First-principles data

Rb2AgTaS4 [Fddd] was studied in PET-OMAD-S (machine-learned potential), where its volume per atom equals 28.9 Å^3/atom. As measured, Rb2AgTaS4 (Fddd) has a volume of 29.64 Å³/atom (diffraction).
Within DFT (r2SCAN), Ba4Ir2O9 [P-3m1] is found to have a volume per atom of 16.0 Å^3/atom.
BaAs2P [C2/m] was studied in r2SCAN0, where its volume per atom equals 26.8 Å^3/atom.
Within DFT (r2SCAN), Zr3VNi8Ga4 [Pm-3m] is found to have a volume per atom of 13.4 Å^3/atom.
Within hybrid DFT (HSE06), Zr4Ag3AuZn8 [Imm2] is found to have a volume per atom of 17.3 Å^3/atom.
BaIrCu [C2/m] was studied in DFT-PBEsol, where its volume per atom equals 23.6 Å^3/atom.
Ag3Pd2Sn [C2] was studied in TM, where its volume per atom equals 16.7 Å^3/atom.
Within DFT (r2SCAN), Fe5Sn [P-3m1] is found to have a volume per atom of 13.2 Å^3/atom.
Within SevenNet-0 (machine-learned potential), Ca2Au2AsSb [P3m1] is found to have a volume per atom of 24.4 Å^3/atom.
Hf2Zr10AlGaSb4 [Imm2] was studied in hybrid DFT (HSE06), where its volume per atom equals 21.8 Å^3/atom.
Within PET-MAD-S 1.6 (machine-learned potential), CdSn3Te4 [P4/mmm] is found to have a volume per atom of 31.4 Å^3/atom.
Within DFT (r2SCAN), Cu2RhTi2Al [I4/mmm] is found to have a volume per atom of 13.9 Å^3/atom.